## L12 FePd3 (Pm-3m)
AM05 results
electronic density of states near the Fermi level (within about 0.4 eV): 0.984 states/eV per atom
spin polarization P close to the Fermi level: -49.52 %
largest atomic spin magnetic moment: 3.317 μB
measured: ordered moment 2.73 μB (ordered AuCu3 type, for Fe)

## Y2Zr2N3 (P-1, #2)
DFT (r2SCAN) results
electronic density of states near the Fermi level (within about 0.4 eV): 0.367 states/eV per atom

## IrFe8 (I4/mmm)
DFT (PBEsol) results
remark: doubtful
electronic density of states near the Fermi level (within about 0.4 eV): 1.407 states/eV per atom
spin polarization P close to the Fermi level: -1.77 %
largest atomic spin magnetic moment: 1.292 μB

## Ta2V2GeSi (P4mm)
LAK results
electronic density of states near the Fermi level (within about 0.4 eV): 0.500 states/eV per atom

## Nb6PdGa (Pm-3, #200), Si on the Ga site, 1 in 4
hybrid DFT (HSE06) results
electronic density of states near the Fermi level (within about 0.4 eV): 0.948 states/eV per atom

## Cu5Ge (Cmmm, #65)
DFT (PBEsol) results
electronic density of states near the Fermi level (within about 0.4 eV): 0.322 states/eV per atom

## BaCaRh6Ge4 (P6/mmm, #191)
hybrid DFT (HSE06) results
remark: doubtful
electronic density of states near the Fermi level (within about 0.4 eV): 0.295 states/eV per atom

## TiMnFe2Ir2Al2 (P-4m2), neutral Fe-on-Al antisite (site 2 of 2), 32-atom cell
DFT (r2SCAN) results
remark: doubtful
electronic density of states near the Fermi level (within about 0.4 eV): 0.494 states/eV per atom
spin polarization P close to the Fermi level: -29.32 %
total spin magnetic moment of the cell: 34.73 μB
largest atomic spin magnetic moment: 3.640 μB